Benchmark for YbCr2Al20 (Fd-3m)

Volume
- measured: 16.48 Å³/atom (293 K, diffraction)
- calculated, r²SCAN: 15.99 Å³/atom